[PET-OMat-S (machine-learned potential)] Zr3IrCoNiAl3 (space group P-6) (remark: without LO-TO splitting): highest Γ-point phonon frequency = 326 1/cm
[DFT-r2SCAN] 2H-ScCuO2 (space group P63/mmc), +1.12% shear strain between [0001] and [11-20] (remark: without LO-TO splitting): highest Γ-point phonon frequency = 749 1/cm
[DFT-r2SCAN] La6As2Se3S (space group C2), on the lattice of La6P2Se3S (remark: without LO-TO splitting): highest Γ-point phonon frequency = 234 1/cm
[HSEsol] sodium lithium cadmium oxide NaLiCdO2 (space group C2/m, monoclinic) (remark: without LO-TO splitting): highest Γ-point phonon frequency = 572 1/cm
[DFT-r2SCAN] SrZnO2 (strontium zincate) (space group Pnma, orthorhombic), external pressure of 8 GPa (remark: without LO-TO splitting): highest Γ-point phonon frequency = 672 1/cm
[DFT-r2SCAN] rubidium gold hydride Rb2AuH5 (space group I4mm, tetragonal), (001)-plane biaxial strain: +3.6% (remark: without LO-TO splitting): highest Γ-point phonon frequency = 2069 1/cm
[DFT-r2SCAN] CsCl-type LaCd (space group Pm-3m) (remark: without LO-TO splitting): highest Γ-point phonon frequency = 98 1/cm
[PET-MAD-S 1.6 (machine-learned potential)] potassium lithium iridium chloride K2LiIrCl6 (space group I4/m, tetragonal), in the unit cell of Rb2LiIrCl6 (remark: without LO-TO splitting): highest Γ-point phonon frequency = 333 1/cm
[PET-OMat-S (machine-learned potential)] TiTe (titanium(II) telluride) (space group Pnma, orthorhombic) (remark: without LO-TO splitting): highest Γ-point phonon frequency = 255 1/cm
[Stillinger-Weber (force field)] Zn2Cd2S3Se (space group Cmm2, orthorhombic) (remark: without LO-TO splitting): highest Γ-point phonon frequency = 436 1/cm
[DFT-PBEsol] AlCuSiSe4 (space group I-4, tetragonal) (remark: without LO-TO splitting): highest Γ-point phonon frequency = 413 1/cm
[MACE-MPA-0 (machine-learned potential)] hexagonal tungsten silicide (remark: without LO-TO splitting): highest Γ-point phonon frequency = 430 1/cm; vs experimental value: WSi2 (I4/mmm): highest zone-centre phonon 450 cm⁻¹ (film, Raman scattering)